At the PBE level, Fe3CoPt3Ni5 [Pmm2] (remark: doubtful: it includes the strain energy of another functional's geometry) shows a formation energy of -0.16 eV atom⁻¹.
At the MACE-MPA-0 (machine-learned potential) level, ordered Al$_{0.6}$In$_{0.4}$N [R$\bar{3}$m] shows a Hill shear modulus of 129.9 GPa, a Young's modulus (Voigt–Reuss–Hill average) of 327.1 GPa, a stiffness matrix element C11 of 413.5 GPa, a stiffness matrix element C12 of 159.6 GPa, a stiffness matrix element C13 of 100.5 GPa and a stiffness matrix element C33 of 485.2 GPa.
According to r2SCAN, Li$_{2}$Na$_{2}$OSe [R3m] (on the lattice of Na2Li2OTe) has a CBM effective mass of 0.35 m_0.
According to PBEsol+D3(BJ), CaSO4 [F-43m] (+2% uniaxial strain along [111]) has a computed energy band gap of 5.43 eV.
According to PBE, L12 Ni3Fe [Pm-3m] (+0.5% uniaxial strain along [001]) has a DOS within ~0.2 eV of E$_{F}$ of 0.723 states/eV per atom, a DOS spin polarization near E$_{F}$ of -57.61 % and a maximum spin magnetic moment on a single atom of 2.817 μ_B. Experiment gives unstrained Ni3Fe (Pm-3m) an ordered moment of 3 μB (for Fe, ordered alloy, approximate value, neutron scattering).
At the PBE level, HfPSbW [Imm2] shows a computed energy band gap of 0.00 eV.
According to PBE+D3(BJ), Pt$_{3}$Se$_{10}$Ti$_{2}$ [P$\bar{3}$m1] (+2.4% biaxial strain in the (0001) plane) has a cell volume per atom of 21.0 Å³/atom.
According to PBE, Nb [Im-3m] has a DOS within ~0.2 eV of E$_{F}$ of 1.547 states/eV per atom and a mean Fermi velocity ⟨v$_{F}$⟩ of 5.511 10⁵ m/s.
At the PBEsol level, FeInO$_{3}$ [R$\bar{3}$c] shows a cell volume per atom of 10.2 Å³/atom. When FeInO3 (P63/mmc) is measured, the volume is 11.67 Å³/atom (296 K, diffraction).
According to AM05, ordered Mg$_{0.75}$Cd$_{0.25}$O [Pm$\bar{3}$m] (-1.5% biaxial strain in the (111) plane) has a cell volume per atom of 10.4 Å³/atom.
At the rev-vdW-DF2 level, CuTe (copper monotelluride) [P6$_{3}$/mmc] (remark: doubtful) shows a relative energy vs. the Pmmn polymorph of 50.78 meV per atom.
According to PBEsol, BGaP$_{2}$ [P3m1] (+2% biaxial strain in the (0001) plane) has a computed energy band gap of 0.43 eV.